When tetragonal NiRuSi₄ (P4/mmm) is calculated with SevenNet-l3i5 (machine-learned potential) (remark: doubtful: it relaxed to a cell whose proportions differ from the given one's by over 8%), the volume is 14 Å3/atom. When rutile GeO2 (P42/mnm) (-2% biaxial strain in the (001) plane) is calculated with PET-OMat-S (machine-learned potential), the volume is 9 Å3/atom. In the lab, unstrained GeO2 (P42/mnm) shows a volume of 9.20 Å³/atom (diffraction). When trigonal Cd₂SrAs₂ (P3̄m1) is calculated with PET-OMat-S (machine-learned potential), the volume is 26 Å3/atom. We ran DFT-PBE on cubic BiAgK₂I₆ (Fm3̄m) (under 2 GPa pressure) and found that its volume is 41 Å3/atom. We ran PBE+D3(BJ) on hexagonal AlB₂As₃ (P6̄m2) and found that its volume is 18 Å3/atom. We ran DFT-PBE on monoclinic SnSiO₄ (C2) (-1% [001] uniaxial strain) and found that its volume is 19 Å3/atom. When tetragonal In₃Sc₃YN₇ (I4mm) is calculated with MACE-MPA-0 (machine-learned potential), the volume is 13 Å3/atom. We ran r2SCAN+SOC on tetragonal InSe (I4/mcm) and found that its volume is 28 Å3/atom. When monoclinic Al₄P₃Sb (Cm) is calculated with DFT-PBEsol, the volume is 22 Å3/atom. We ran r2SCAN+rVV10 on monoclinic AlSc₂YN₄ (P2/m) and found that its volume is 12 Å3/atom. We ran DFT-r2SCAN on rhombohedral Nb₃VN₄ (R3̄m) and found that its volume is 10 Å3/atom. When C54 TiSi₂ is calculated with DFT-PBE, the volume is 14 Å3/atom. In experiments on it, the volume is 14.14 Å³/atom (diffraction).